cubic BAs (space group F-43m); BLYP; maximum phonon frequency at Γ with the non-analytical term correction: 654 1/cm; zone-center LO phonon frequency: 654 1/cm; vs experiment: zone-centre LO phonon 714 cm⁻¹ (zinc blende, Raman scattering)
fluorite CeO2, geometry optimized with r2SCAN; AFQMC (remark: in a supercell of 6 atoms, carried to the infinite crystal by the RPA); cell volume per atom: 13.1 A^3/atom; vs experiment: volume 13.18 Å³/atom (298 K, diffraction)
delafossite CoPdO2; vdW-DF-cx; lattice parameter a: 2.819 Å; lattice constant c: 17.720 Å; vs experiment: a = 2.83, c = 17.73 Å (3R delafossite, 300 K)
hexagonal HoMnO3 (space group P63cm); r²SCAN0 (remark: 4f levels left out); computed energy gap: 3.79 eV; vs experiment: optical gap 1.35 eV (powder, absorption edge)
CrF2 (space group P21/c); revPBE (remark: in its own antiferromagnetic order); total magnetic moment per atom: 0.00 μB per atom
tetragonal AgGaS2; revPBE+D3; computed energy gap: 1.21 eV; vs experiment: band gap 2.55 eV (chalcopyrite)
AuCl3 (space group P21/c); PBE0; computed energy gap: 3.52 eV
M-type hexaferrite BaFe12O19; r²SCAN+D3 (remark: D3 may have made this false; the highest of several in any direction; with HSE06's ε∞); zone-center LO phonon frequency: 729 1/cm
monoclinic ZnWO4; PBE+D3; cell volume per atom: 11.1 A^3/atom; vs experiment: volume 11.03 Å³/atom (diffraction)
sphene (CaTiSiO5) (space group C2/c); BEEF-vdW; G_iso: 71.0 GPa; polycrystalline elastic modulus E: 178 GPa; effective isotropic Poisson ratio: 0.253; C11: 176 GPa; C12: 71.2 GPa; C13: 57.7 GPa
A15 Nb3Ge (space group Pm-3n); optB86b-vdW; speed of sound for longitudinal waves: 5.54 km s⁻¹; speed of sound (shear): 2.68 km s⁻¹; Debye temperature: 349 K; vs experiment: longitudinal speed of sound 5.78 km/s (300 K), transverse speed of sound 2.9 km/s (300 K), Debye temperature 302 K (calorimetric, crystalline, low-temperature limit)
1T-TiSe2 (space group P-3m1); r2SCAN; cell volume per atom: 23.1 A^3/atom; vs experiment: volume 21.80 Å³/atom (diffraction)